Computed values

Hf3Zn [Pmm2] by DFT (PBEsol) → atomic volume 20 Å³/atom
TiSi2O6 [C222], at 6 GPa by MACE-MPA-0 (machine-learned potential) → atomic volume 15 Å³/atom
Mo by DFT-LDA → atomic volume 15 Å³/atom; vs expt.: volume = 15.59 Å³/atom (diffraction)
orthorhombic Zr2CN [Pmmn] by DFT (PBEsol) → atomic volume 12 Å³/atom